Crystal	Symmetry	System	Method	Remark	Result	observed
Sb2AlAs3	I-4m2	-	LDA	-	N(E) within ~0.2 eV of EF 0.299 states/eV per atom	-
In6Se5S	-	sheet	HSE06@PBE	doubtful	ionization energy 6.43 eV	-
Ag3Cu3Sn2	No. 25	-1% equibiaxial strain in (001)	PBEsol	-	a 4.441 Å; unit-cell parameter b 5.746 Å; unit-cell edge length c 5.033 Å; volumetric mass density 9.720 g/cm3; average nearest-neighbor distance ⟨dNN⟩ 2.725 Å; shortest Ag–neighbor distance in the first coordination shell 2.719 Å	-
rock-salt MgS	Fm-3m	-	PBE	-	calculated Eg 2.75 eV	-
PbTi2HfO6	No. 123	-	MACE-MPA-0 (machine-learned potential)	-	wavenumber of the lowest-lying optical phonon at the Brillouin zone centre (negative if imaginary) -224.2 cm⁻¹	-
CdHgZn2S4	Cm	-1.2% biaxial strain in the (010) plane	r2SCAN	-	electron band mass 0.15 m0	-
CdZnS2	No. 160	-	PET-OMat-S (machine-learned potential)	-	GH 23.89 GPa; VRH Young's modulus 63.11 GPa; stiffness matrix element C11 93.14 GPa; stiffness matrix element C12 40.31 GPa; stiffness matrix element C13 37.42 GPa; stiffness matrix element C33 112.2 GPa	-
BaSnF6	R-3	-	PET-OMat-S (machine-learned potential)	-	volume 23.4 Å3/atom	-
Cs2Pb2ClBr5	No. 42	-	PBE0@PBE	-	calculated Eg 3.03 eV	-
perovskite sodium antimonate	No. 62	initial structure: Pnma	BLYP	-	calculated lowest direct bandgap 1.639 eV	NaSbO3 (ilmenite, R-3): band gap 3.6 eV
platinum silicide	No. 194	-	PBE	-	volume 16.1 Å3/atom	PtSi (Pnma): volume 14.95 Å³/atom (diffraction)
FeCo3	No. 123	-	PBEsol	-	volumetric mass density 9.120 g/cm3; average nearest-neighbor distance ⟨dNN⟩ 2.440 Å; a 2.458 Å; unit-cell edge length c 7.014 Å; minimum pair distance r_min around Co sites 2.435 Å	-